| crystal | space group | system | functional | remark | result | measured |
|---|---|---|---|---|---|---|
| Σ29 (730)[001] symmetric tilt grain boundary in bcc Nb | - | - | RPBE | not checked against measurements; may depend on the cell's size | W_sep 3.01 J m⁻² | - |
| bare m-HfO2(-111) surface | - | Br atom (bonded to Hf of the surface) of reacted HBr (split into Br (on Hf) and H (on O)), surface coverage 0.76 nm⁻² | r²SCAN on r²SCAN+rVV10 geometries | other products may be lower | ground-state Bader charge of Br -0.70 e; Bader atomic charge q(Br) in the core-hole final state, hole charge counted 0.05 e; adsorbate Bader electron gain in the core-hole state (overstates charge transfer) 0.25 | - |
| eighth intermediate in the aqueous cleavage of the Si-N bond of Si(NH2)3-N(CH3)SiH3 (a cluster model of SiCN) by water (helped by H3PO4) | - | 3 further explicit waters, etchant at 1 mol/L, associative path; at this point: adduct | ωB97M-V/SMD//B3LYP-D4 | - | Si–N(leaving group) Wiberg bond index 0.45; net atomic charge of the silicon centre from intrinsic atomic orbitals 1.74 e; IAO-derived partial atomic charge on the N being displaced -0.79 e; Wiberg bond index of the newly formed Si–O bond 0.73 | - |
| F-terminated Si(100)-(2×1), one F per dimer atom | - | etch step (*Si)2(*SiF)Si• + PF5(g) → (*Si)2(*SiF)SiF + PF4(g) (the dangling bond taking F from PF5), 1.18 nm² supercell | RPBE//r²SCAN+rVV10 | not checked against measurements; the path was followed in a higher electronic state | reactant adsorption energy before reaction (negative means binding) 0.25 eV | - |
| hexagonal WC | P-6m2 | - | rev-vdW-DF2 | - | mean atomic volume 10.5 Å³ per atom | volume 10.38 Å³/atom (diffraction) |
| AlCu3 | Pmmn | migration of a lattice Cu atom into a neighboring V_Cu site, hop by (-0.5, -0.25, 0.17) in crystal coordinates, 2.57 Å long, Cu sites 2b → 4e, axes chosen so that a < b | PBEsol + a wind-force scattering model | the same calculation in r2SCAN missed its lab check | wind effective valence times resistivity, K, with the current parallel to the atomic jump (negative sign for a wind force along the electron flow) -68 μΩ cm | - |
| the gas-phase dissociative ionization e⁻ + SiCl3(dmp) → SiCl3⁺ + dmp + 2 e⁻ | - | dmp: 3-dimethylaminopropyl | r²SCAN-D4//ωB97X-D3(BJ) | not checked against measurements | thermodynamic threshold energy at 0 K 11.54 eV | - |
| electron-induced dipolar dissociation of gaseous BiI3 into I⁻ and BiI2⁺ | - | - | r²SCAN-D4//ωB97X-D3(BJ) | not checked against measurements | thermodynamic threshold energy at 0 K 6.62 eV | - |
| Al/Sc-terminated Al3Sc(111) with one Sc atom 2.6 Å below the surface replaced by Zr | - | - | r²SCAN+rVV10 on rescaled rev-vdW-DF2 geometries | the same calculation in rev-vdW-DF2 missed its lab check on pure metals | reaction energy ΔE for host + Zr(s) → Zr-substituted host + Sc(s) -0.26 eV; energy of the impurity at this site relative to the same kind of site 4.9 Å deep (negative means more stable here) -0.02 eV | - |
| gas-phase reaction InCp + HF → InF + CpH | - | - | transition-state theory on r²SCAN-D4//PBE0-D3(BJ) | not checked against measurements; the saddle lies below the separated products; the barrier from the reactants' complex may be much higher | log10(k′/s⁻¹), with k′ the pseudo-first-order rate constant at 100 Pa co-reactant and 200 °C 3.2; log10(k′/s⁻¹), with k′ the pseudo-first-order rate constant at 100 Pa co-reactant and 300 °C 3.3; log10(k′/s⁻¹), with k′ the pseudo-first-order rate constant at 100 Pa co-reactant and 400 °C 3.3 | - |
| Cu (111), bare | - | tetraisopropoxohafnium adsorbed on a full inhibitor layer of acetylacetone (enol) (bound by Hacac → C5H7O2* + ½ H2; 2.7 per nm²), A = 1.48 nm², P = 10 Pa | transition-state theory on r²SCAN+rVV10 | not checked against measurements; the inhibitors move aside, over an unknown barrier; with estimated vibrations | log10(θ) at adsorption-desorption equilibrium for the intact molecule, 250 °C, reactions ignored -7.2 | - |
| In-Ga-Zn oxide (amorphous, 4:2:3 metal atomic ratio) | - | In atom (neighbours O at 2.10, 2.11, 2.13, 2.15 and 2.26 Å; nearest metal Ga at 3.10 Å; 2.26 Å from the defect) at an O vacancy (charge +2; the missing O was bonded to 4 In; nearest metals In at 2.3 Å, In at 2.3 Å, In at 2.6 Å, In at 2.6 Å and In at 3.3 Å) | LAK on r²SCAN geometries | such values missed their lab check, which had only other elements; a learned potential made the glass | ¹¹⁵In NQCC (C_Q) -228 MHz; electric field gradient asymmetry parameter 0.24 | - |
| gaseous TiCpCl | - | name: chloro(cyclopentadienyl)titanium | PBE0-D3(BJ)//ωB97X-D3(BJ) | the singlet is spin-contaminated, so the true gap is probably about twice this | singlet–triplet splitting ΔE_ST (singlet minus triplet, no ZPE) 0.32 eV | - |
| isolated cobalt adatom at an A step on Co(0001) | - | - | r²SCAN+rVV10 | this method missed its lab check on barriers | upper-terrace diffusion barrier (hopping) 0.058 eV; edge-diffusion activation barrier at the lower step edge (hop mechanism) 0.216 eV; step-descent barrier by hopping, from the upper step edge 0.750 eV; Ehrlich–Schwoebel barrier for hopping (step-descent saddle energy minus terrace saddle energy) 0.927 eV; descent saddle-point energy for the exchange mechanism, relative to the upper-edge adsorption site 0.246 eV; additional step-edge barrier for exchange descent, taken as descent saddle energy minus terrace saddle energy 0.423 eV | - |
| initially bare amorphous InGaZnO4 surface after substitution of 2 Br for each of 1.7 O atoms per nm² | - | 1.16 nm² supercell | rev-vdW-DF2//r²SCAN+rVV10 | one patch of a glass that a learned potential made | ΔE_vac vs. the unmodified surface (referenced to the potential deep in the slab) 0.20 eV | - |
| cyclo-C(CHC)CH(O)CHCCCH adsorbed on Ru(10-11) | - | - | r²SCAN+rVV10//rev-vdW-DF2 | the same calculation in rev-vdW-DF2 missed its lab check | formation energy w.r.t. CH4(g) + H2O(g) + H2(g) 8.47 eV | - |
| B at the [1-10] Σ11 (332) symmetric tilt grain boundary in bcc Mo | - | solute concentration at the boundary of 1 atom/0.93 nm² | RPBE | only its sign in r2SCAN was checked against measurements | ΔW_sep per solute atom (Rice-Wang), solute at the most stable site of either fracture surface, negative for embrittlement 0.31 eV | - |
| In-Ga-Zn oxide (amorphous, 1:2:1 metal atomic ratio) | - | O atom (bonded to 2 Ga and 1 Zn; 2.55 Å from the defect) at interstitial H (charge -1; as a hydroxyl; nearest metals Zn at 2.5 Å, Zn at 2.5 Å, Zn at 2.5 Å, Ga at 3.2 Å and Ga at 3.2 Å) | r2SCAN | not checked against measurements; a learned potential made the glass; metals trap two of the electrons, and in HSE06 such forms are almost never as stable as charge +1; includes a lasting rearrangement of the glass; without the cell's charged background, about 0.2 eV higher per unit of positive charge; with the core hole its sign may differ | O 1s binding energy shift without final-state effects, relative to the O average in the defect-free film 0.43 eV; initial-state contribution to the O 1s binding energy shift, referenced to the same atom with no defect present 0.07 eV | - |
| LaRhIn | P-62m | r2SCAN structure | PBEsol | - | mean Fermi velocity v_F 3.53 ×10⁵ m/s | - |
| amorphous InGaZnO with metal composition In:Ga:Zn = 4:1:1 in atomic ratio | - | - | TASK | a learned potential made the glass; this method's gaps are too narrow, to judge by measurements; larger cells give narrower gaps | computed E_g including tail states 2.09 eV | - |
| B on the Si site at the Σ11 (113)[1-10] symmetric tilt grain boundary in fluorite NiSi2 | - | on a Si site at a distance of 3.1 Å from the grain boundary plane, 1 solute atom per 0.72 nm² of boundary | r2SCAN | not checked against measurements | energy of the segregated solute minus that of the solute on a substitutional site in bulk NiSi2 0.08 eV | - |
| reaction Hf(N(CH3)2)3(NH2)* → Hf(N(CH3)2)3* + NH2* on Hf/N-terminated HfN(100) | - | - | harmonic transition-state theory on rev-vdW-DF2 | this method missed its lab check on barriers | log10(k_f/s⁻¹) at 200 °C 0.9; log10(k_f/s⁻¹) at 300 °C 3.2; log10(k_f/s⁻¹) at 400 °C 4.8 | - |
| an isolated pair of neutral Ar and Ta atoms | - | lowest electronic state found, classical scattering by the repulsive part of the potential, by centre-of-mass energy | scalar-relativistic CCSD(T) | not checked against measurements | transport cross-section σ_tr at E = 100 eV 4.33 Å²; transport cross-section σ_tr at E = 300 eV 2.62 Å²; transport cross-section σ_tr at E = 1000 eV 1.39 Å² | - |
| Ge | Fd-3m | Co dopant on the Ge lattice site at the Shockley partial with 90° between its line and Burgers vector, Burgers vector 1/6⟨112⟩, line along ⟨110⟩, glide plane (111), core structure: glide set, with the double-period reconstruction, one defect per 16.1 Å of line | HSE06 on r²SCAN geometries | the same calculation in r2SCAN missed its lab check in Si; an electronic state is unsure | E_b to the dislocation (E_b > 0 attractive), E_F − E_VBM = 0.04 eV 0.86 eV; E_b to the dislocation (E_b > 0 attractive), E_F − E_VBM = 0.61 eV 0.58 eV | - |